{"formula": "Cu2TeI6", "sg": "R-3", "xc": "rVV10", "volume per atom [Å3/atom]": 36}
{"formula": "VH4O2BrCl", "sg": "Cm", "xc": "DFT-PBEsol", "remark": "not the ground state", "volume per atom [Å3/atom]": 13}
{"formula": "Li7TaO6", "sg": "R3", "case": "+1.2% biaxial strain in the (0001) plane", "xc": "PET-OMat-S+D3(BJ) (machine-learned potential)", "volume per atom [Å3/atom]": 9}
{"formula": "IrPt3Rh4", "sg": "R-3m", "xc": "DFT-r2SCAN", "volume per atom [Å3/atom]": 14}
{"formula": "BiVO4", "sg": "C2", "xc": "DFT-HSE06", "volume per atom [Å3/atom]": 16, "experiment": "BiVO4 (Pbcn): volume = 13.46 Å³/atom (diffraction)"}
{"formula": "intermetallic Mg2ZnGa5", "sg": "Cmmm", "xc": "DFT-PBEsol", "volume per atom [Å3/atom]": 17}
{"formula": "calcium cobalt boride CaCo3B", "sg": "Pm-3m", "xc": "DFT-HSE06", "remark": "doubtful", "volume per atom [Å3/atom]": 14}
{"formula": "intermetallic Ti2MoAl", "sg": "Fm-3m", "xc": "DFT (LDA)", "volume per atom [Å3/atom]": 15}
{"formula": "orthorhombic NiGe", "sg": "Pnma", "case": "-1.5% uniaxial strain along [010]", "xc": "DFT-r2SCAN", "volume per atom [Å3/atom]": 13, "experiment": "unstrained NiGe (Pnma): volume = 13.40 Å³/atom (diffraction)"}
{"formula": "intermetallic TiNb2", "sg": "Cmmm", "xc": "DFT-r2SCAN", "volume per atom [Å3/atom]": 18}
{"formula": "BaSrMgMoO6", "sg": "F-43m", "xc": "DFT-HSE06", "volume per atom [Å3/atom]": 13}
{"formula": "MnSnBr6", "sg": "R-3", "xc": "HISS", "volume per atom [Å3/atom]": 29}
{"formula": "SiSTe", "sg": "R-3m", "xc": "rVV10", "volume per atom [Å3/atom]": 23}
{"formula": "intermetallic CoNiFe", "sg": "Imm2", "xc": "DFT-HSE06", "volume per atom [Å3/atom]": 12}
{"formula": "Cs2KRbAu2P2", "sg": "Pm", "xc": "DFT-r2SCAN", "volume per atom [Å3/atom]": 33}
{"formula": "Hg6STe5", "sg": "C222", "xc": "DFT-r2SCAN", "volume per atom [Å3/atom]": 34}
{"formula": "bismuth aluminum oxide Bi3AlO", "sg": "Pm-3m", "xc": "MACE-MPA-0 (machine-learned potential)", "volume per atom [Å3/atom]": 26}
{"formula": "CdSiN2", "sg": "I-42d", "xc": "DFT-HSE06", "volume per atom [Å3/atom]": 12}
{"formula": "intermetallic HfAuIn", "sg": "F-43m", "xc": "DFT-r2SCAN", "volume per atom [Å3/atom]": 22}
{"formula": "gold gallium oxide AuGaO2", "sg": "P63/mmc", "xc": "DFT-PBEsol", "volume per atom [Å3/atom]": 12}
{"formula": "ThCr2Si2-type SrCo2Si2", "sg": "I4/mmm", "case": "(001)-plane biaxial strain: -1%", "xc": "DFT-PBEsol", "volume per atom [Å3/atom]": 16}
{"formula": "Ti2N2O", "sg": "Fmmm", "xc": "DFT (LDA)", "volume per atom [Å3/atom]": 14}
{"formula": "Sn2TeSe5S", "sg": "Cm", "xc": "HSE06+D3(BJ)", "volume per atom [Å3/atom]": 25}
{"formula": "lanthanum tantalum niobium sulfide La2TaNbS8", "sg": "C2", "xc": "DFT-r2SCAN", "volume per atom [Å3/atom]": 24}